DFT results

At the LDA level, the (010) surface of C54 TiGe2 (Fddd) (6.4 Å film) shows an average DOS within approximately ±0.2 eV of the Fermi level of 0.484 states/eV per atom.

At the rev-vdW-DF2 level, the (100) intermetallic Ti2ZnSn surface (No. 139) (4.0 Å film) shows an average DOS within approximately ±0.2 eV of the Fermi level of 2.008 states/eV per atom.

At the PBEsol level, a (10-11) slab of copper silicide Cu3Si2 (No. 166) (6.9 Å film) shows an average DOS within approximately ±0.2 eV of the Fermi level of 0.368 states/eV per atom.

At the PBEsol level, the (10-10) AlTa2C MAX phase surface (5.3 Å film) (remark: doubtful) shows an average DOS within approximately ±0.2 eV of the Fermi level of 0.447 states/eV per atom.

At the LDA level, a (100)-oriented film of platinum silicide PtSi (about 8 Å thick, with Ge for the outermost Si) shows an average DOS within approximately ±0.2 eV of the Fermi level of 0.439 states/eV per atom.

According to PBEsol, the (100) Si2C surface (No. 119) (6.5 Å film) has an average DOS within approximately ±0.2 eV of the Fermi level of 0.181 states/eV per atom.

At the BEEF-vdW level, the (11-20) Sc4C2F surface (No. 166) (8.2 Å film) shows an average DOS within approximately ±0.2 eV of the Fermi level of 0.692 states/eV per atom.

According to SG4, the (110) intermetallic LaGa4Al surface (No. 63) (8.6 Å film) (remark: doubtful) has an average DOS within approximately ±0.2 eV of the Fermi level of 0.300 states/eV per atom.

According to r2SCAN, the (10-10) intermetallic Y3CoAl3Sn2 surface (No. 189) (18.6 Å film) has an average DOS within approximately ±0.2 eV of the Fermi level of 0.381 states/eV per atom.

At the LDA level, the (110) intermetallic Ag8In3 surface (No. 12) (11.2 Å film) shows an average DOS within approximately ±0.2 eV of the Fermi level of 0.309 states/eV per atom.

At the PBEsol level, L10 NiCo shows an average DOS within approximately ±0.2 eV of the Fermi level of 1.091 states/eV per atom, an average Fermi velocity of 3.263 10⁵ m/s, a spin polarization P close to the Fermi level of -73.30 % and a largest atomic spin magnetic moment of 1.743 μB. As measured, NiCo (alloy, Fm-3m) has an ordered moment of 1.8 μB (for Co, neutron diffuse scattering).

At the v2-sregTM level, the (100) intermetallic Zr2Co2Sn surface (No. 65) (7.7 Å film) shows an average DOS within approximately ±0.2 eV of the Fermi level of 0.770 states/eV per atom.

At the GAM level, the (001) intermetallic Pt3Ag2 surface (No. 139) (10.1 Å film) shows an average DOS within approximately ±0.2 eV of the Fermi level of 1.213 states/eV per atom.

According to r2SCAN, the (001) intermetallic PtAu5Cu6 surface (No. 71) (11.8 Å film) (remark: doubtful) has an average DOS within approximately ±0.2 eV of the Fermi level of 0.277 states/eV per atom.

According to r2SCAN, the (101) intermetallic Ba4Sr4Ca5 surface (No. 87) (5.5 Å film) has an average DOS within approximately ±0.2 eV of the Fermi level of 1.522 states/eV per atom.

According to HSE06, a (010) slab of lanthanum platinum germanide La3Pt3Ge (No. 2) (10.9 Å film) has an average DOS within approximately ±0.2 eV of the Fermi level of 0.597 states/eV per atom.